formula & space group & system & observed & method & remark & cell volume per atom [Å^3/atom] \\
\hline
Zr4Pd7Ge6 & Im-3m & - & - & PBEsol & - & 16.3 \\
cubic ZrOs2Sn & Fm-3m, No. 225 & - & - & PET-OMat-S (machine-learned potential) & - & 17.3 \\
YRu2NiGa4 & R-3m & - & - & r2SCAN & - & 15.8 \\
Rb2K2Ag2AsP & P1 & - & - & MACE-MPA-0 (machine-learned potential) & - & 31.1 \\
tetragonal Bi2RuFeO6 & P4/mmm, No. 123 & at 10 GPa & - & CHGNet 0.3.0 (machine-learned potential) & - & 11.9 \\
orthorhombic Ba2RhPdSn4 & Amm2, No. 38 & at 3 GPa & - & BEEF-vdW & - & 26.6 \\
orthorhombic V8Al & Immm, No. 71 & - & - & PBEsol & doubtful: it relaxed to a cell whose proportions differ from the given one's by over 8% & 13.3 \\
monoclinic YSc2Hf3N6 & C2/m, No. 12 & +2% biaxial strain in the (010) plane & - & PBEsol & - & 12.1 \\
TaNb3As2Bi2 & Cm & - & - & r2SCAN & - & 20.2 \\
rhombohedral ordered In0.5Ga0.25Al0.25P & R3m, No. 160 & +0.8% biaxial strain in the (0001) plane & - & PET-OMAD-S (machine-learned potential) & - & 23.1 \\
Na3PuO4 & Fmmm & - & volume = 13.32 Å³/atom (298 K, diffraction) & PBEsol & - & 13.0 \\
triclinic C9H7P3 & P-1, No. 2 & -1% biaxial strain in the (001) plane & - & r2SCAN+D3(BJ) & - & 12.9 \\
monoclinic HgBH5 & C2/c, No. 15 & - & - & PBEsol & - & 10.0 \\
Sc2CoAl4Ge2 & I4/mmm & -1.2% biaxial strain in the (100) plane & - & r2SCAN & - & 16.5 \\
rhombohedral GaAl4N2P3 & R3m, No. 160 & -0.8% biaxial strain in the (10-10) plane & - & PET-MAD-S 1.6 (machine-learned potential) & - & 16.1 \\
rhombohedral Ti2Co3Al2 & R3m, No. 160 & - & - & r2SCAN & - & 13.5 \\
monoclinic PbTiGeO5 & C2/c, No. 15 & at 16 GPa & - & r2SCAN & - & 11.7 \\
tetragonal VRh8 & I4/mmm, No. 139 & at 9 GPa & - & PBEsol & - & 13.0 \\
monoclinic ordered Sr2Zn0.5Cd0.5O3 & C2/m, No. 12 & at 2 GPa & - & HSE06 & - & 15.4 \\
cubic AuIn2 & Fm-3m, No. 225 & +1.5% biaxial strain in the (110) plane & unstrained AuIn2 (Fm-3m): volume = 22.91 Å³/atom (diffraction) & HISS+SOC & - & 23.4 \\
monoclinic Nb2CoMo6 & C2/m, No. 12 & - & - & PBEsol & - & 15.3 \\
MnZnF4 & C2/c & - & - & r2SCAN & - & 11.6 \\
rhombohedral In3Ga4N4As3 & R3m, No. 160 & - & - & SevenNet-l3i5 (machine-learned potential) & - & 18.2 \\
tetragonal RbPbCl3 & I4/mcm, No. 140 & - & - & r2SCAN+SOC & - & 34.1 \\
Na2SiMoN4 & I-4 & - & - & LDA & - & 13.1 \\
rhombohedral Zn3V2O8 & R-3m, No. 166 & +2% biaxial strain in the (0001) plane & - & MACE-MPA-0 (machine-learned potential) & - & 12.0 \\
orthorhombic LuTaO4 & Cmc21, No. 36 & - & LuTaO4 (P2/c): volume = 11.92 Å³/atom (diffraction) & r2SCAN & - & 13.1 \\
In2AgAu3Sn3 & P3m1 & - & - & r2SCAN & - & 23.6 \\
cubic Ni3Ga & Fm-3m, No. 225 & - & - & MACE-MPA-0 (machine-learned potential) & - & 11.5 \\
triclinic C18H10Cl2 & P-1, No. 2 & - & volume = 10.80 Å³/atom (293 K, diffraction) & rVV10 & - & 10.3 \\
HfRh4In2Si & P4/mmm & -2% biaxial strain in the (001) plane & - & r2SCAN & - & 15.4 \\
tetragonal Sr4Hf3O10 & I4/mmm, No. 139 & +1% biaxial strain in the (110) plane & - & PBEsol & - & 14.4 \\